Calculated properties

[r2SCAN+D3(BJ)-ATM] IrO₂ in P4₂/mnm: bulk modulus = 303 GPa
[DFT (LDA)] ordered Ga₀.₂Al₀.₈P in Imm2: bulk modulus = 90 GPa
[EAM (force field)] TaMoCo₄Ni₂ in Amm2: bulk modulus = 146 GPa
[PET-MAD-S 1.6 (machine-learned potential)] Ca₂MgF₆ in P-3m1: bulk modulus = 92 GPa
[MACE-MPA-0 (machine-learned potential)] L10 AuCu in P4/mmm: bulk modulus = 132 GPa; vs lab value: AuCu (alloy, Fm-3m): bulk modulus = 163 GPa ((C11+2C12)/3 from measured elastic constants)
[DFT (PBEsol)] vacancy-ordered double perovskite Cs₂PtCl₆: bulk modulus = 12 GPa
[SevenNet-l3i5 (machine-learned potential)] L12 FeNi₃ in Pm-3m: bulk modulus = 197 GPa
[CHGNet 0.3.0 (machine-learned potential)] ZnO in R-3m, on the lattice of NiO: bulk modulus = 253 GPa; vs lab value: unstrained ZnO (wurtzite, P63mc): bulk modulus = 139.4 GPa
[DFT (r2SCAN)] wurtzite CdTe, started as Cmc21: bulk modulus = 40 GPa; vs lab value: CdTe (cubic, F-43m): bulk modulus = 42.4 GPa (298 K)
[SevenNet-l3i5 (machine-learned potential)] MgCdAl4O8 in F-43m: bulk modulus = 183 GPa
[SevenNet-0 (machine-learned potential)] ordered Mg₀.₁₂₅Cd₀.₁₂₅Zn₀.₇₅S in P-42m: bulk modulus = 66 GPa
[MACE-MPA-0 (machine-learned potential)] HfTa₄C₅ in Immm: bulk modulus = 362 GPa
[SevenNet-l3i5 (machine-learned potential)] IrNiGeSi in Pmn2₁: bulk modulus = 157 GPa
[BLYP] LiPd₂Sn in Fm-3m: bulk modulus = 84 GPa
[PET-OMat-S+D3(BJ) (machine-learned potential)] ordered Sc₀.₅In₀.₅N in P-4m2: bulk modulus = 132 GPa
[DFT (r2SCAN)] rocksalt HfN: bulk modulus = 291 GPa; vs lab value: bulk modulus = 306 GPa (rock salt)